Simulation summary

PBEsol gives Ag4CoCuSn2 [Pm] (superlattice period 2 + 2) a mean density of states in a window of roughly ±0.4 eV centred on EF of 0.527 states/eV per atom, an electron spin polarization in an energy window around EF of -41.86 % and a maximum site-projected spin moment of 1.345 μ_B.
PBEsol gives WSiGe [P4/mmm] (superlattice period 1 + 1) a mean density of states in a window of roughly ±0.4 eV centred on EF of 0.198 states/eV per atom, an arithmetic mean of the Voigt and Reuss shear moduli of 171.8 GPa, a Young's modulus (Voigt–Reuss–Hill average) of 407.8 GPa, a Poisson's ratio from the Hill-averaged bulk and shear moduli of 0.187, a vL (polycrystal) of 6.332 km/s and a speed of sound (shear waves, polycrystal) of 3.929 km/s.
PBEsol predicts that bct tin [I4/mmm] has a mean density of states in a window of roughly ±0.4 eV centred on EF of 0.545 states/eV per atom.
LDA gives nickel disilicide [Fm-3m] a mean density of states in a window of roughly ±0.4 eV centred on EF of 0.290 states/eV per atom.
PBEsol gives SrCaScReO6 [R-3m] (superlattice period 2 + 2) a mean density of states in a window of roughly ±0.4 eV centred on EF of 0.395 states/eV per atom.
SCAN gives ZrTi [P-6m2] (3 + 3 superlattice) a mean density of states in a window of roughly ±0.4 eV centred on EF of 1.048 states/eV per atom.
PBE predicts that PtPdGe2 [Pmc21] has a mean density of states in a window of roughly ±0.4 eV centred on EF of 0.291 states/eV per atom.
PBE gives CrFeCN [P3m1] (superlattice period 1 + 1) a mean density of states in a window of roughly ±0.4 eV centred on EF of 0.763 states/eV per atom and an electron spin polarization in an energy window around EF of -8.25 %.
WC gives CuAuAgIn [P4/mmm] (superlattice period 2 + 2) a mean density of states in a window of roughly ±0.4 eV centred on EF of 0.267 states/eV per atom.
SCAN gives Hf4CN3 [C2/m] a mean density of states in a window of roughly ±0.4 eV centred on EF of 0.252 states/eV per atom.
rev-vdW-DF2 predicts that TaWSe4 [P-6m2] has a mean density of states in a window of roughly ±0.4 eV centred on EF of 0.369 states/eV per atom.
PBE predicts that CoPtPdNi [Pmmm] has a mean density of states in a window of roughly ±0.4 eV centred on EF of 1.334 states/eV per atom, an electron spin polarization in an energy window around EF of -60.14 % and a maximum site-projected spin moment of 1.913 μ_B.
PBEsol gives WCrN2 [Pmma] (remark: doubtful) a mean density of states in a window of roughly ±0.4 eV centred on EF of 0.619 states/eV per atom.
PBE predicts that Sr2Pd4As2SbP [P4mm] (1 + 1 superlattice) has a mean density of states in a window of roughly ±0.4 eV centred on EF of 0.449 states/eV per atom.
PBEsol predicts that Sc2TaNbAuAg [Cm] (superlattice period 2 + 2) has a mean density of states in a window of roughly ±0.4 eV centred on EF of 0.750 states/eV per atom.
r2SCAN predicts that PtAu [P4/mmm] (1 + 1 superlattice) (remark: doubtful) has a mean density of states in a window of roughly ±0.4 eV centred on EF of 0.743 states/eV per atom.
r2SCAN gives TaMoN2 [P-6m2] a mean density of states in a window of roughly ±0.4 eV centred on EF of 0.425 states/eV per atom.
PBEsol gives TiNbCo2Pt2Al2 [Pmmm] (superlattice period 1 + 1) (remark: doubtful: the average over energy may be far from the value at the Fermi level itself, and can even change the other way) a mean density of states in a window of roughly ±0.4 eV centred on EF of 0.982 states/eV per atom.
RPBE predicts that TiNbC [P3m1] has a mean density of states in a window of roughly ±0.4 eV centred on EF of 0.799 states/eV per atom.
AM05 predicts that AuNiPdIn [P3m1] (remark: doubtful) has a mean density of states in a window of roughly ±0.4 eV centred on EF of 0.864 states/eV per atom.
SCAN predicts that TaVNb2N4 [Pmm2] (superlattice period 1 + 1) has a mean density of states in a window of roughly ±0.4 eV centred on EF of 0.112 states/eV per atom.
PBEsol gives PtNiGe2 [Pmn21] a mean density of states in a window of roughly ±0.4 eV centred on EF of 0.312 states/eV per atom.
SCAN predicts that VSiC2 [P63mc] has a mean density of states in a window of roughly ±0.4 eV centred on EF of 0.480 states/eV per atom.
PBEsol gives IrPt [R-3m] (superlattice period 1 + 1) a mean density of states in a window of roughly ±0.4 eV centred on EF of 1.303 states/eV per atom, a ħω_p (directional average) of 8.535 eV, an in-plane Drude plasma frequency of 8.370 eV, a ħω_p,c of 8.855 eV, a product of resistivity and electron mean free path, averaged over directions of 4.130 10⁻¹⁶ Ω m² and a basal-plane resistivity scaling figure of merit (ρ0λ) of 4.258 10⁻¹⁶ Ω m².
PBEsol predicts that PtPdTe2Se2 [Pm] has a mean density of states in a window of roughly ±0.4 eV centred on EF of 0.392 states/eV per atom.
revPBE predicts that L12 Ni3Pt [Pm-3m] has a mean density of states in a window of roughly ±0.4 eV centred on EF of 1.509 states/eV per atom, an electron spin polarization in an energy window around EF of -56.21 % and a maximum site-projected spin moment of 0.749 μ_B.
r2SCAN gives hexagonal close-packed nickel a mean density of states in a window of roughly ±0.4 eV centred on EF of 1.562 states/eV per atom, an electron spin polarization in an energy window around EF of -82.25 % and a maximum site-projected spin moment of 0.788 μ_B. As measured, Ni (Fm-3m) has an ordered moment of 0.62 μB (for Ni, neutron scattering).
BLYP gives Ti2MoWC2 [P3m1] (superlattice period 1 + 1) a mean density of states in a window of roughly ±0.4 eV centred on EF of 0.533 states/eV per atom.
optB86b-vdW predicts that PtPdSi2 [Pmc21] has a mean density of states in a window of roughly ±0.4 eV centred on EF of 0.262 states/eV per atom.
PBE gives HfTiTa2Nb2C6 [P3m1] (2 + 2 superlattice) a mean density of states in a window of roughly ±0.4 eV centred on EF of 0.298 states/eV per atom.
PBE predicts that Zr2TaTiSi4 [Pm] (superlattice period 1 + 1) has a mean density of states in a window of roughly ±0.4 eV centred on EF of 0.402 states/eV per atom.
WC predicts that Pb4MnFeSe4Te2 [P3m1] (superlattice period 2 + 2) has a mean density of states in a window of roughly ±0.4 eV centred on EF of 0.390 states/eV per atom, an electron spin polarization in an energy window around EF of -51.04 % and a maximum site-projected spin moment of 4.531 μ_B.